Simulation summary

We ran vdW-DF-cx on Mg_Zn⁰ (site 2 of 3) in monoclinic MgHgZn₃Te₅ in #8 (30-atom cell, from the pure elements) (remark: doubtful: it includes the strain energy of another functional's geometry) and found that its formation energy is -1.11 eV.
We ran r²SCAN+SOC on tetragonal HfTaC₂ in #129 and found that its theoretical band-gap energy is 0.00 eV.
When a (100)-oriented orthorhombic BaCaZnBi₂ surface in #36 (9.5 Å film) is calculated with vdW-DF3-opt1, the electron affinity (EA) is 3.37 eV.
When Vac_O⁰ (next to 1 V) in orthorhombic Sr₄MoVO₈ in #65 (28-atom cell) is calculated with r²SCAN, the electronic DOS in a window of about ±0.4 eV centered on the Fermi energy is 0.239 states/eV per atom, the spin polarisation in the vicinity of the Fermi level is 76.24 %, the M_tot per cell is 5.764 Bohr magnetons and the highest spin magnetic moment among all atomic sites is 1.342 Bohr magnetons.
We ran r²SCAN on a (112̄0)-oriented trigonal TlCdInBr₆ surface in #149 (10.5 Å film) and found that its surface energy σ is 0.15 J m⁻².
When V_Sr⁰ in tetragonal Sr₂Cu₄GeP₃ in #115 (40-atom cell, from the pure elements) is calculated with PBEsol, the formation energy is 3.72 eV.
When In_Ag⁰ in hexagonal Au₃Ag₂In in #187 (24-atom cell) is calculated with PBEsol+D3(BJ), the electronic DOS in a window of about ±0.4 eV centered on the Fermi energy is 0.292 states/eV per atom.
When rhombohedral MnGa₄ in #166 is calculated with r²SCAN, the electronic DOS in a window of about ±0.4 eV centered on the Fermi energy is 0.240 states/eV per atom and the highest spin magnetic moment among all atomic sites is 1.765 Bohr magnetons. In the lab, MnGa4 (Im-3m) shows an ordered moment of 0.8 μB (for Mn, at 1.5 K, by neutron powder diffraction, on a polycrystal).
We ran HSE06 on a neutral Ga-on-P antisite (site 4 of 7) in Ga5Al2P7 in Cm (42-atom cell, from the pure elements) (remark: doubtful: it includes the strain energy of another functional's geometry) and found that its formation energy is 3.55 eV.
We ran HISS on monoclinic La₃Pt₂Si₄ in #12 and found that its electronic DOS in a window of about ±0.4 eV centered on the Fermi energy is 0.419 states/eV per atom.
We ran PBEsol on Pb_In (10-fold site) in monoclinic Sr₃In₁₁ in #12 (1 in 22) and found that its electronic DOS in a window of about ±0.4 eV centered on the Fermi energy is 0.391 states/eV per atom.
We ran HSE06 on a neutral Ga interstitial in In7GaTe8 in C2 (32-atom cell) and found that its theoretical occupied-unoccupied gap is 0.000 eV.
We ran PBEsol on triclinic V₄Al₅Ga in #2 and found that its theoretical band-gap energy is 0.00 eV.
When Ga_Al (site 6 of 6) in orthorhombic Al₈P₇As in #38 (1 in 16) is calculated with PBEsol, the substitutional energy is 0.37 eV.
We ran MVS on a thin (001)-oriented layer of RbNaMgO₂ (about 9 Å thick (on the ordered crystal's own axes), with Tl for the outermost Rb) and found that its valence band maximum below the vacuum level is 4.31 eV.
When a (110)-oriented orthorhombic Co₃Cu₂Al₈ surface in #65 (6.5 Å film) is calculated with PBEsol, the surface energy σ is 1.57 J m⁻².
When BAl4PAs4 in Cm is calculated with HSE12s, the theoretical band-gap energy is 1.18 eV.
We ran HSE06 on a thin (100)-oriented layer of LaAg₄Al₂ (about 10 Å thick (on the ordered crystal's own axes), with Cu for the outermost Ag) (remark: doubtful) and found that its electronic DOS in a window of about ±0.2 eV centered on the Fermi energy is 0.383 states/eV per atom.
We ran HSE06 on As_Se (site 5 of 6) in trigonal MgCdSe₂ in #156 (1 in 24) and found that its theoretical widest band gap in the vicinity of the Fermi level is 1.535 eV, its theoretical occupied-unoccupied gap is 0.000 eV, its M_tot per cell is 1 Bohr magnetons and its highest spin magnetic moment among all atomic sites is 0.339 Bohr magnetons.
We ran HISS on the (010) surface of Pd5Se4 in P21/c (4.6 Å film) and found that its theoretical band-gap energy is 0.00 eV.
We ran sX-LDA on a (001)-oriented orthorhombic RbSb surface in #19 (12.7 Å film) and found that its valence band maximum below the vacuum level is 2.47 eV.
We ran r²SCAN+D4 on a neutral As vacancy (next to 2 Ga and 2 In) in In2Ga2AlAs5 in I-4m2 (30-atom cell, from the pure elements) and found that its formation energy is 3.06 eV.
When a (001)-oriented monoclinic TiNbSi₄ surface in #12 (21.5 Å film) is calculated with PBEsol, the surface energy σ is 1.73 J m⁻².
When Au_Pd in orthorhombic Ba₄PdAg₃ in #25 (1 in 4) is calculated with HSE06, the electronic DOS in a window of about ±0.4 eV centered on the Fermi energy is 0.604 states/eV per atom.
When Re substituting for Pt in orthorhombic PtSi in Pnma (1 in 16) is calculated with r²SCAN, the electronic DOS in a window of about ±0.4 eV centered on the Fermi energy is 0.231 states/eV per atom.
When V_S⁰ (site 2 of 3) in monoclinic ZrS₂ in #12 (36-atom cell, S-rich) is calculated with r²SCAN+D3(BJ), the formation energy is 3.70 eV.
We ran HSE06 on V_Ge⁰ (site 4 of 8) in monoclinic Ti₂PtNiGe₂ in #6 (48-atom cell, from the pure elements) (remark: doubtful: it includes the strain energy of another functional's geometry) and found that its formation energy is 4.41 eV.
When a (101̄0)-oriented hexagonal Zr₃Pt₂PdZn₃ surface in #189 (6.2 Å film) is calculated with HSE06, the electronic DOS in a window of about ±0.2 eV centered on the Fermi energy is 0.597 states/eV per atom.
We ran HSE06 on hexagonal ZrW₂ in #194 and found that its E_form is -0.10 eV/atom.
We ran PBEsol on As_Se in a sheet of TiSe₂ (1 in 24) and found that its workfunction is 5.42 eV.
When Sn substituting for Ga (next to 8 Ga and 1 Ge) in Ga8Ge in C2/m (1 in 24) is calculated with PBEsol, the cell length a is 2.817 Å, the unit-cell edge length b is 15.77 Å, the unit-cell edge length c is 7.581 Å, the average distance from the dopant site to its 9 nearest neighbors is 2.920 Å and the volume change per atom is 2.200 %.
When Ca8Ir8SO27 in C2 is calculated with HSE06, the electronic DOS in a window of about ±0.4 eV centered on the Fermi energy is 0.399 states/eV per atom.